DFT results

At the evGW0@r2SCAN level, Al2 O5 Zr1 (Cmcm, #63) (biaxially strained by +1% in the (001) plane) shows a calculated minimum direct band gap of 7.340 eV.

At the r2SCAN level, Cs1 H4 Rb3 Se4 (P1, #1) shows a calculated minimum direct band gap of 3.135 eV.

According to r2SCAN, Ag2 Ba2 H2 Se1 Te1 (P4mm, #99) (constrained to the Ba2Ag2SeTeF2 lattice) has a calculated minimum direct band gap of 1.885 eV.

At the CAM-B3LYP level, As1 B2 N1 (P-4m2, #115) shows a calculated minimum direct band gap of 3.872 eV.

At the HSE06 level, Ag3 Au1 Te2 (R32, #155) shows a calculated minimum direct band gap of 1.769 eV. Experimentally, Ag3 Au1 Te2 (cubic petzite, I4132) has a band gap of 0.58 eV (powder, 300 K, UV-Vis-NIR diffuse reflectance).

According to HSE06, Au4 S1 Se3 Sn2 Te2 (P1, #1) has a calculated minimum direct band gap of 1.144 eV.

According to rSCAN, Au1 Ba2 P1 (Fm-3m, #225) ((111) in-plane biaxial strain of +1.5%, no out-of-plane cell relaxation) has a calculated minimum direct band gap of 1.127 eV.

According to r2SCAN+rVV10, In1 Sc1 Se1 Te2 (R-3m, #166) has a calculated minimum direct band gap of 1.112 eV.